La4Y4Bi3Sb (I4mm); PET-MAD-S 1.6 (machine-learned potential); atomic volume 32.0 Å^3/atom
TiTa2W3 (#123); r2SCAN; atomic volume 16.5 Å^3/atom
BaAg3Ga (I4mm); r2SCAN+D3(BJ); atomic volume 23.5 Å^3/atom
Mg2C3 (#12); PBEsol; atomic volume 10.8 Å^3/atom
BeAg2TiS4 (#121), -3% strain applied along the [100] axis; TPSSh; atomic volume 20.3 Å^3/atom
Hg2SnGeP4 (I-4); PBEsol; atomic volume 23.5 Å^3/atom
SbF3 (#40), under 1.5 GPa; r2SCAN+D3(BJ); atomic volume 14.9 Å^3/atom; vs experimental value: SbF3 (Ama2) at ambient pressure: volume 16.76 Å³/atom (diffraction)
MgLu3C (#221); PBEsol; atomic volume 22.0 Å^3/atom
Sb3GaS3Se3 (#146); PBEsol+D3(BJ); atomic volume 24.2 Å^3/atom
In2AlAs3 (C2221); r2SCAN; atomic volume 26.4 Å^3/atom
V3WRu2 (#123); LDA; atomic volume 13.2 Å^3/atom
MgPd5P (P4/mmm); LAK; atomic volume 16.1 Å^3/atom
WRuNi2 (I-4m2); HISS; atomic volume 12.3 Å^3/atom
Ta3Cr2 (#139); HSE06; atomic volume 15.3 Å^3/atom
Al6CuNi5 (#71); r2SCAN; atomic volume 13.9 Å^3/atom
Mg2Sc2Pt3 (#166); r2SCAN; atomic volume 18.5 Å^3/atom
NiPt2Au9 (#12), biaxially strained by -1.5% in the (001) plane; PET-OMat-S (machine-learned potential); atomic volume 16.8 Å^3/atom
InGa4N2As3 (R3m), at 3 GPa; PET-OMAD-S (machine-learned potential); atomic volume 18.1 Å^3/atom
FeSi-type PtAl, +3.6% strain applied along the [111] axis; PBEsol; atomic volume 14.6 Å^3/atom
ordered Mg0.5Hg0.5S0.25Se0.75 (#156), biaxially strained by -1% in the (10-10) plane; PBEsol; atomic volume 26.4 Å^3/atom
In3Sn2PbSb3 (#146); AM05; atomic volume 29.3 Å^3/atom
CuAg (#164); PBEsol; atomic volume 14.2 Å^3/atom
ordered Si0.25Ge0.75C (#215); PET-OMAD-S+D3(BJ) (machine-learned potential); atomic volume 11.3 Å^3/atom
Au2AlBSe4 (#82); PET-MAD-S 1.6 (machine-learned potential); atomic volume 21.4 Å^3/atom
ordered In0.5GaAl0.5NP (#6); PBEsol; atomic volume 16.3 Å^3/atom
GaAlB2Sb4 (Pmm2), +2% biaxial strain in the (001) plane; PBE0+SOC; atomic volume 23.7 Å^3/atom
ordered Ge0.5Si0.5S2 (#82); PET-MAD-S 1.6 (machine-learned potential); atomic volume 23.3 Å^3/atom
SrNiTeO6 (#149); r2SCAN; atomic volume 13.2 Å^3/atom
InBiS3 (#36); HSE06+D3(BJ); atomic volume 23.9 Å^3/atom
Nb3Ge5As (C2); PBEsol; atomic volume 15.9 Å^3/atom
AlGaSe5 (#82); TM; atomic volume 23.6 Å^3/atom
ZrTa2MoB4 (#25); TPSS; atomic volume 11.5 Å^3/atom